First-principles data

We ran DFT-r2SCAN on NiAs-type AlAs and found that its formation energy is -0.3 eV/atom. Experimentally, AlAs (F-43m) has a formation enthalpy of -27.8 kcal/mol (298 K).
When Na3Cu8Se8 [R-3m] is calculated with r2SCAN+rVV10, the volume is 19 Å³/atom.
When half-Heusler ScPdBi is calculated with DFT-HSE06, the theoretical least direct gap is 0.58 eV.
We ran r2SCAN+rVV10 on Ba1 Cu1 Li3 Se3 [Pmma] and found that its Debye mean of the sound speeds is 2.67 km/s, its highest sound speed in any direction is 4.63 km/s, its lowest sound speed in any direction is 2.20 km/s, its acoustic impedance of a polycrystal is 19.9 MRayl and its least lattice thermal conductivity at 300 K by Cahill's model is 0.64 W/(m K).
When K2 O4 Te1 [Fd-3m] is calculated with DFT-r2SCAN, the density is 3.58 g/cm³, the energy above competing phases is 68 meV/atom and the cohesive energy is 3.68 eV/atom.
When B1 F7 Sn2 [Ccc2] is calculated with r2SCAN+rVV10, the volume is 15 Å³/atom. Experiment gives B1 F7 Sn2 (P21/c) a volume of 16.80 Å³/atom (diffraction).
We ran r2SCAN+U on F6 Na1 Ni1 [R-3] and found that its formation energy is -1.7 eV/atom.
When Au1 Se2 Tl1 [P4/mbm] is calculated with HSEsol, the density is 8.73 g/cm³ and the energy above competing phases is 2 meV/atom.
We ran DFT-r2SCAN on La3 Tl1 [Pm-3m] (treated as non-magnetic) and found that its density is 7.92 g/cm³, its cohesive energy is 3.78 eV/atom and its states at Fermi level is 1.65 per eV per atom.
We ran DFT-r2SCAN on Co2 Rh1 S4 [Imma] and found that its formation energy is -0.6 eV/atom.
We ran r2SCAN+U+rVV10 on Ag1 F8 W1 [P63mc] and found that its volume is 14 Å³/atom.
When Ce2 Fe1 Ru3 [R-3m] is calculated with DFT-r2SCAN, the largest atomic moment is 2.82 μB, the magnetisation is 0.00 T, the size of the spin polarisation at Fermi level is 0.0 % and the lead of parallel spins over the best other order is -30 meV per magnetic atom.